Computed values

Ni₃Ag₂CuSn₂ [Pm, #6], (010) biaxial strain, ε = +0.5% by DFT-PBEsol -> volume 15 Å³ per atom
ordered Sc₀.₅Ga₀.₂₅Al₀.₂₅N [P3m1, #156] by DFT-PBEsol -> volume 13 Å³ per atom
CrRe [Pm3̄m, #221], pressurized to 16 GPa by DFT-PBE -> volume 13 Å³ per atom
ordered LiTa₀.₅Nb₀.₅S₃ [R3, #146], (0001) biaxial strain, ε = -1% by PET-OMat-S (machine-learned potential) -> volume 19 Å³ per atom
InCuO [Pma2, #28] by SevenNet-0 (machine-learned potential) -> volume 17 Å³ per atom
CoFe [C2/m], +1.5% uniaxial strain along [010] by SevenNet-0 (machine-learned potential) -> volume 11 Å³ per atom [experiment: unstrained CoFe (Pm-3m): volume = 11.66 Å³/atom (diffraction)]
Co₂Ni₂Cu₄Al₇ [P3m1, #156], (0001) biaxial strain, ε = -1.2% by MACE-MPA-0 (machine-learned potential) -> volume 14 Å³ per atom
RuNiAl₂ [P4/mmm, #123], uniaxial strain ε = -0.5% along [100] by PET-OMat-S (machine-learned potential) -> volume 13 Å³ per atom
Ru₂IrCo [P3m1, #156], (0001) biaxial strain, ε = +1% by MACE-MPA-0 (machine-learned potential) -> volume 14 Å³ per atom
ordered Sn₀.₂₅Ge₀.₅Si₀.₂₅O₂ [Cmm2, #35] by PET-MAD-S 1.6 (machine-learned potential) -> volume 10 Å³ per atom
LiMn₄Fe₃O₁₂ [Im3̄, #204] by PBE+U -> volume 10 Å³ per atom
NbC (niobium carbide) [P6₃/mmc, #194] by TPSS -> volume 12 Å³ per atom [experiment: NbC (Fm-3m): volume = 11.16 Å³/atom (diffraction)]